Computed values

ZnIn₅ intermetallic [R32, no. 155], +1% biaxial strain in the (0001) plane
functional: PBEsol
volume: 24 Å³/atom

SnSi (tin silicide) [Pmma, no. 51]
functional: GFN1-xTB (tight binding)
volume: 27 Å³/atom

Na₃LiCl₄ (sodium lithium chloride) [P-43m, no. 215]
functional: LDA
volume: 25 Å³/atom

Li₂NaGa₂ intermetallic [I4/mmm, no. 139]
functional: PET-OMAD-S (machine-learned potential)
volume: 21 Å³/atom

CdZnTe₂ (cadmium zinc telluride) [P3m1, no. 156]
functional: bond-order (force field)
volume: 31 Å³/atom

B1 PbTe
functional: LDA
volume: 33 Å³/atom
experimental value: volume = 29.18 Å³/atom (diffraction)

InAlPSb [R3m, no. 160], -2% biaxial strain in the (0001) plane
functional: LDA
volume: 26 Å³/atom

zinc-blende FeN [F-43m, no. 216]
functional: PBE
remark: doubtful
volume: 10 Å³/atom
experimental value: volume = 9.99 Å³/atom (diffraction)

Hg₄SSeTe₂ [R3m, no. 160]
functional: MACE-MPA-0 (machine-learned potential)
volume: 33 Å³/atom

K₂SbNbO₆ [Pmm2, no. 25], -2% biaxial strain in the (100) plane
functional: PET-OMat-S (machine-learned potential)
volume: 13 Å³/atom

SiGe [Pmma, no. 51]
functional: MACE-MPA-0 (machine-learned potential)
volume: 22 Å³/atom

CsCl-type NiAl
functional: PBEsol
volume: 12 Å³/atom
experimental value: volume = 11.96 Å³/atom (diffraction)

GeSe₂ [I-42d, no. 122], +3% uniaxial strain along [001]
functional: PBE
volume: 29 Å³/atom

hcp Rh [P63/mmc], at 4.5 GPa
functional: r²SCAN
volume: 14 Å³/atom
experimental value: Rh (Fm-3m) at ambient pressure: volume = 13.75 Å³/atom (diffraction)

Hf2P3I3 [Pm], +1.6% biaxial strain in the (001) plane
functional: PBE+D3(BJ)
volume: 25 Å³/atom

Ba2ScTaO6 [Pmm2]
functional: PBEsol
volume: 14 Å³/atom

K2CdSiSe4 [I-4], +0.5% uniaxial strain along [110]
functional: PBE
volume: 31 Å³/atom

Pb₄SeSTe₂ [P4/mmm, no. 123]
functional: LDA
volume: 29 Å³/atom

In6P3As2Sb [P3m1]
functional: PET-OMAD-S (machine-learned potential)
volume: 28 Å³/atom

Mg₂AsCl [R3m, no. 160], +2.25% uniaxial strain along [0001]
functional: PET-OMAD-S+D3(BJ) (machine-learned potential)
remark: doubtful: it relaxed to a cell whose proportions differ from the given one's by over 8%
volume: 25 Å³/atom

TiSi [Cmmm]
functional: PBE
volume: 15 Å³/atom

Co₂Pt₅NiSi₈ (cobalt platinum nickel silicide) [Cm, no. 8], -1% uniaxial strain along [100]
functional: PBEsol
volume: 14 Å³/atom

Sn₃Si (tin silicide) [P3m1, no. 156]
functional: rVV10
volume: 32 Å³/atom

MoSSe [P-6m2, no. 187], -2% biaxial strain in the (0001) plane
functional: MACE-MPA-0+D3(BJ) (machine-learned potential)
volume: 18 Å³/atom